Calculated properties

- C6 Nb1 Ta5 (P-6, no. 174), external pressure of 3 GPa: DFT (PBE) average volume per atom 12 Å^3/atom
- Hf2ZrS2Se4, sheet, +2.25% uniaxial strain in its plane, at right angles to a shortest lattice vector, other dimensions held: DFT-LDA orientationally averaged effective hole mass (harmonic average) 0.195 m₀
- LuGe2 (Cmmm), -1% biaxial strain in the (100) plane: DFT (r2SCAN) mean density of states in a window of roughly ±0.2 eV centred on E_F 0.326 states/eV per atom, E(ε) − E(0) 1.969 meV/atom, mean in-plane stress σ_∥ (positive = tensile) -1.556 GPa
- ordered MoGe0.5Si1.5 (Amm2, no. 38), +0.8% strain applied along the [100] axis: DFT (PBEsol) average volume per atom 14 Å^3/atom
- ordered BaS0.5Te0.5 (R-3m, no. 166), +1.5% biaxial strain parallel to (0001), zero out-of-plane strain: DFT (PBEsol) (remark: without LO-TO splitting) ω_max(Γ) 162 cm⁻¹
- As4 C1 Zr4 (I4/mmm, no. 139), (001) plane strained biaxially by -2.4%: DFT (PBEsol) unit-cell parameter a 4.528 Å, unit cell dimension c 22.28 Å, calculated density 4.920 g/cm3, mean nearest-neighbour distance 2.492 Å, minimum distance from As to its nearest neighbors 2.605 Å, d_max from As to its first coordination shell 2.813 Å
- S4 Sn1 W1 (Imma, no. 74), +1% strain applied along the [010] axis: DFT (r2SCAN) d_max from Sn to its first coordination shell 2.646 Å, average lateral strain -0.204 %
- Hf1 Mo1 S5 (Pm, no. 6), external pressure of 2.5 GPa: DFT (PBE) calculated density 4.379 g/cm3, mean nearest-neighbour distance 2.322 Å, average distance from the S site to its first coordination shell 2.429 Å
- Cd1 O1 (Fm-3m, no. 225): PBE+D3(BJ) average volume per atom 13 Å^3/atom; vs observed: volume = 12.95 Å³/atom (diffraction)
- TaW2ReSe8 (Pmm2), +1.6% uniaxial strain along [001]: PBE+D3(BJ) total magnetic moment per atom 0.0 Bohr magnetons per atom
- Ca2 O4 S2 Ti1 Zr1 (I4mm, no. 107): MACE-MPA-0 (machine-learned potential) bulk elastic modulus 87 GPa
- Ba3 O9 Ta1 Ti2 (P4/mmm, no. 123), (001) plane strained biaxially by +1%: MACE-MPA-0 (machine-learned potential) average volume per atom 14 Å^3/atom
- Cu2 Li1 Na1 Se2 (P4mm, no. 99): WC formation energy from the elements -0.6 eV per atom
- Cu1 Hf1 N2 (P3m1, no. 156), -4.5% strain applied along the [0001] axis: PET-MAD-S 1.6 (machine-learned potential) average volume per atom 11 Å^3/atom
- monoclinic CoAs2, shear strain of +1.5% between the [010] and [001] directions: DFT (PBEsol) E(ε) − E(0) 1.316 meV/atom, shear stress 1.875 GPa
- Cd2SnGeO6 (R3), on the lattice of Zn2SnGeO6: DFT (PBE) mean nearest-neighbour distance 1.949 Å
- B2 N1 P1 (C2/m, no. 12): DFT-LDA orientationally averaged effective hole mass (harmonic average) 0.524 m₀
- ordered In0.5Ga0.5Se (P-6m2, no. 187): MACE-MPA-0+D3(BJ) (machine-learned potential) lowest zone-centre optic mode frequency (negative when imaginary) 20.15 cm⁻¹
- Fe1 Mn1 Ni3 Pd3 (Amm2, no. 38): PET-OMat-S (machine-learned potential) average volume per atom 13 Å^3/atom
- ordered Sn0.125Si0.375Ge0.5 (P-4m2, no. 115), -0.8% strain applied along the [001] axis: DFT (PBE) theoretical minimum direct band gap 0.315 eV
- hexagonal CdSe, (11-20) plane strained biaxially by -1.6%: DFT (PBE) theoretical bandgap energy 0.5 eV; vs observed: unstrained CdSe (wurtzite, P63mc): band gap = 1.73 eV
- Br1 P1 Zn2, two-dimensional (2D) nanosheet: PW91+SOC (remark: doubtful) CBM depth below vacuum 4.0 eV
- Al2 C4 Hf3 W3 (P3m1, no. 156): optB86b-vdW formation energy from the elements -0.5 eV per atom
- zincblende GeC, (001) plane strained biaxially by +1%: MACE-MPA-0 (machine-learned potential) average volume per atom 12 Å^3/atom
- As1 Ba1 Li1 (P-6m2, no. 187), (0001) plane strained biaxially by -2.4%: DFT (PBE) (remark: without LO-TO splitting) ω_max(Γ) 375 cm⁻¹
- Hf3 S4 Si4 Zr1 (I4mm, no. 107), (100) plane strained biaxially by -1.6%: DFT (PBEsol) theoretical bandgap energy 0.0 eV
- Al2 Cu1 Ir1 (P4/mmm, no. 123): PET-OMat-S (machine-learned potential) formation energy from the elements -0.6 eV per atom
- O3 Si1 Zn1 (C2/m, no. 12), +1% strain applied along the [010] axis: DFT (PBE) d_max from Zn to its first coordination shell 2.034 Å, average lateral strain -0.197 %
- SnZr5N8 (R-3m): DFT (PBEsol) CBM effective mass 0.38 m₀
- NiCu4 (R-3m), -1.2% uniaxial strain along [0001]: DFT (PBEsol) mean density of states in a window of roughly ±0.2 eV centred on E_F 0.473 states/eV per atom, E(ε) − E(0) 1.789 meV/atom
- La2 O6 Pb1 Si1 (I4/m, no. 87): MACE-MPA-0 (machine-learned potential) average volume per atom 14 Å^3/atom
- rocksalt TiN, +0.8% strain applied along the [111] axis: DFT-LDA average volume per atom 9 Å^3/atom; vs observed: unstrained TiN (Fm-3m): volume = 9.51 Å³/atom (diffraction)